Calculated properties

orthorhombic ordered PbZr0.5Ti0.5O3 in No. 25, at 5 gigapascals / r²SCAN / first-shell Zr bond distance (max.): 2.220 Å / relative change in volume ΔV/V0: -3.957 %
tetragonal MnO2 in No. 102, (001) in-plane biaxial strain of -3%, no out-of-plane cell relaxation / GGA-PBE / directionally averaged hole effective mass (harmonic mean): 1.967 m0 / maximum local spin moment: 2.457 μB / average in-plane normal stress (+ tensile, − compressive): -17.27 GPa [lab value: unstrained MnO2 (P42/mnm): ordered moment 2.34 μB (for Mn)]